With GGA-PBEsol, we obtain for a quaternary Heusler AlCoFeV(110) slab in F$\bar{4}$3m (6.0 Å film) a mean NN distance of 2.390 Å, a film thickness measured between the outermost atomic centers of 4.417 Å and a minimum distance between any two atoms of 2.346 Å.

Calculations on Na$_2$O in Fm$\bar{3}$m with GGA-PBE yield a length of lattice vector a of 5.594 Å, a D$_{calc}$ of 2.352 g/cm³, a mean NN distance of 2.422 Å and a mean interatomic distance between sodium and its 4 nearest neighbouring atoms of 2.422 Å. Experiment gives it a = 5.55 Å (295 K) and a density of 2.39 g/cm³ (fluorite, X-ray).

Calculations on VZrTi$_2$O$_8$ in C222 with PET-OMat-S (machine-learned potential) yield an atomic volume of 12 A^3/atom.

With GGA-PBEsol, we obtain for a (110) film of InP (about 8 Å thick) a CBM depth below vacuum of 4.0 eV.

Calculations on Th3ScAs4 in Pm-3m with GGA-PBEsol yield a formation energy per atom of -1.3 eV atom⁻¹.

With GGA-PBEsol, we obtain for Cu substituting for Fe in FeSb3 in Im-3 (1 in 8) a length of lattice vector a of 9.053 Å, an average distance from the impurity site to the 6 nearest atoms of 2.609 Å and a volume change per atom of 0.356 %.

With DFT-LDA, we obtain for In$_2$AlSc$_3$N$_6$ in Pmm2 (remark: doubtful: it includes the strain energy of another functional's geometry) a mixing energy relative to ScInN$_2$ and ScAlN$_2$ in the Pmm2 structure of 43.71 meV per atom.

With GGA-PBEsol, we obtain for neutral antisite chromium on the titanium sublattice in CrTiC$_2$ in R$\bar{3}$m (28-atom cell) (remark: doubtful) an average outward breathing displacement of the defect's nearest neighbours of -0.036 Å and a largest displacement magnitude among host-lattice atoms of 0.075 Å.

With r2SCAN meta-GGA, we obtain for CoFe$_4$ in I4/m an average DOS within approximately ±0.2 eV of the Fermi level of 0.466 states/eV per atom, a spin polarisation near the Fermi level of -47.25 % and a highest spin magnetic moment among all atomic sites of 2.814 Bohr magnetons.

Calculations on a ZnPbO$_2$(010) slab in P2$_1$/m (16.5 Å film) with GGA-PBEsol (remark: doubtful: the cells may differ in a second way, such as a distortion that only some of them made, so their differences needn't come from the stated change) yield a CBM depth below vacuum of 3.1 eV.

Calculations on Sn substituting for P (next to 3 Al and 1 In) in CuPt-ordered InAlP2 in R3m (1 in 14) with r2SCAN meta-GGA yield a calculated widest gap in the density of states around E$_F$ of 1.373 eV and a calculated gap between the highest occupied and lowest unoccupied levels of 0.093 eV. When Al0.5In0.5P (alloy, F-43m) is measured, the smallest direct gap is 2.61 eV (film, 6e+17 carriers per cm³, p-type cladding layer in laser structure, photoreflectance).

Calculations on the (11-20) surface of Sn3SeTe2 in P-3m1 (4.5 Å film) with r2SCAN meta-GGA yield a CBM depth below vacuum of 3.7 eV.

With DFT-LDA, we obtain for a 2D form of SnGe$_3$AsS$_2$Cl in Pm (2 layers) (remark: doubtful) an E$_{vac}$ − E$_F$ of 4.5 eV.

Calculations on Sn$_3$MgO$_4$ in Amm2 with PBEsol+D3 yield a CBM effective mass of 0.29 m₀.

With GGA-PBEsol, we obtain for a gallium-on-silicon substitution (site 1 of 2) in ordered Ge$_{0.25}$Si$_{0.75}$O$_2$ in Immm (1 in 9) a length of lattice vector a of 5.513 Å, a b of 6.020 Å, a cell length c of 6.099 Å, an average distance from the impurity site to the 6 nearest atoms of 1.924 Å and a volume change per atom of 2.280 %.

With GGA-PBEsol, we obtain for ordered La$_3$AgSi$_{0.5}$Ge$_{0.5}$S$_7$ in P3 a CBM effective mass of 0.95 m₀.

Calculations on a neutral iodine-site vacancy in Ca$_3$PI$_3$ in Pm$\bar{3}$m (28-atom cell) with DFT-LDA yield a calculated widest gap in the density of states around E$_F$ of 1.020 eV and a calculated gap between the highest occupied and lowest unoccupied levels of 0.000 eV.

With PBE+D3(BJ), we obtain for a 2D form of ordered In$_{0.5}$Ga$_{0.5}$S$_{0.5}$Se$_{0.5}$ in P3m1 (1 layer) a mean NN distance of 2.514 Å, a vertical height h between the lowest and highest atoms of 5.051 Å and a length of lattice vector a of 3.799 Å.

With HSE06@PBE, we obtain for a ZnCl$_2$(110) slab in I$\bar{4}$2d (10.3 Å film) an ionization potential of 8.8 eV.

Calculations on Pd$_3$P$_2$S$_8$ in P$\bar{3}$m1 with PBE0 yield a calculated widest gap in the density of states around E$_F$ of 3.311 eV and a calculated gap between the highest occupied and lowest unoccupied levels of 3.311 eV. In the lab, it shows a band gap of 2.12 eV.

With rigid-ion Morse (force field), we obtain for an ordered Mg$_{0.5}$Zn$_{0.5}$O(010) slab in Cmmm (3.9 Å film) a surface energy γ of 3.0 J m⁻².

With MACE-MPA-0 (machine-learned potential), we obtain for a palladium-on-nickel substitution (site 2 of 3) in Al$_2$Cu$_3$Ni$_3$ in P$\bar{4}$m2 (1 in 12) an energy of substitution of -0.2 eV.

With rSCAN, we obtain for a (001) surface slab of CaO (about 14 Å thick) a calculated bandgap of 3.4 eV.

With PW91, we obtain for the (11-20) surface of hcp Pt in P63/mmc (4.1 Å film) an average DOS within approximately ±0.2 eV of the Fermi level of 2.393 states/eV per atom.

With r2SCAN meta-GGA, we obtain for PtPd$_3$As$_8$ in R$\bar{3}$ a D$_{calc}$ of 8.466 g/cm³, a mean NN distance of 2.451 Å, a length of lattice vector a of 8.515 Å, a cell length c of 10.44 Å, a mean interatomic distance between platinum and its 6 nearest neighbouring atoms of 2.512 Å and a mean interatomic distance between palladium and its 6 nearest neighbouring atoms of 2.516 Å.

Calculations on CuPrO$_2$ in R$\bar{3}$m with GGA-PBE yield an atomic volume of 17 A^3/atom. When CuPrO2 (R-3m) is measured, the volume is 17.34 Å³/atom (diffraction).

Calculations on an AgNi(110) slab in Pm$\bar{3}$m (4.2 Å film) with EAM (force field) yield a surface energy γ of 1.1 J m⁻².

With PBE+D3(BJ), we obtain for SnF$_4$ in I4/mmm an atomic volume of 14 A^3/atom. Measurements on it find a volume of 13.01 Å³/atom (diffraction).

Calculations on Ga substituting for Ni (site 3 of 3) in Rb4Pd3Ni3S8 in C2 (1 in 6) with r²SCAN+rVV10 yield a net spin magnetic moment per cell of 1 Bohr magnetons and a highest spin magnetic moment among all atomic sites of 0.783 Bohr magnetons.

With r2SCAN meta-GGA, we obtain for an Al$_2$NiCo(001) slab in P2$_1$ (9.1 Å film) an average DOS within approximately ±0.2 eV of the Fermi level of 0.568 states/eV per atom.

With GGA-PBE, we obtain for Ti$_2$BiNaO$_6$ in C2/m a length of lattice vector a of 10.91 Å, a b of 5.461 Å, a cell length c of 5.697 Å, a D$_{calc}$ of 4.463 g/cm³, a mean NN distance of 1.953 Å and a lattice parameter β (conventional cell) of 111.8 deg. As measured, Na0.5Bi0.5TiO3 (alloy, rhombohedral perovskite, R3c) has a density of 6.01 g/cm³ (ceramic, X-ray density, powder XRD Rietveld).

With GGA-PBEsol, we obtain for Cu substituting for Mg (site 2 of 2) in MgTiGeO5 in Amm2 (1 in 6) a net spin magnetic moment per cell of 1 Bohr magnetons and a highest spin magnetic moment among all atomic sites of 0.572 Bohr magnetons.